LDA+U gives HfZrO4 (R-3m) an electron effective mass of 0.83 electron masses.
PBE predicts that GaS (R3m) (+2.4% uniaxial strain along [0001]) has an electron effective mass of 0.46 electron masses.
r2SCAN+D3(BJ) gives β-CuCl (-1.6% uniaxial strain along [1-100]) an electron effective mass of 0.27 electron masses. In experiments on unstrained CuCl (F-43m), the electron mass is 0.5 m_e (quoted handbook value).
rev-vdW-DF2 gives Mo2SSe3 (Imm2) (+1% biaxial strain in the (010) plane) an electron effective mass of 0.66 electron masses.
PBE gives TiWO5 (I4mm) (remark: doubtful) an electron effective mass of 0.38 electron masses.
PW91 predicts that BaAg2O2 (#141) (remark: doubtful: the differences between the cells may be largely numerical noise or rounding) has an electron effective mass of 0.76 electron masses.
rSCAN predicts that fluorite CdF2 (#225) (at 4 GPa) has an electron effective mass of 0.39 electron masses. Measurements on CdF2 (Fm-3m) at ambient pressure find an electron mass of 0.4 m_e.
PBE predicts that YScGaN3 (#107) (remark: doubtful) has an electron effective mass of 0.27 electron masses.